Computed values

La2SbO2 in I4/mmm by DFT (PBEsol) -> atomic volume 22.2 Å³ per atom
tetragonal C4H8I4Sn in P-421c, (110) plane strained biaxially by +0.5% by r²SCAN+D3(BJ) -> atomic volume 18.8 Å³ per atom [experiment: unstrained C4H8I4Sn (P-421c): volume 19.25 Å³/atom (298 K, diffraction)]
Sc2Ta2BC2 in P1 by DFT (r2SCAN) -> atomic volume 14.0 Å³ per atom
In4AlP4As in R3m by DFT (PBEsol) -> atomic volume 24.9 Å³ per atom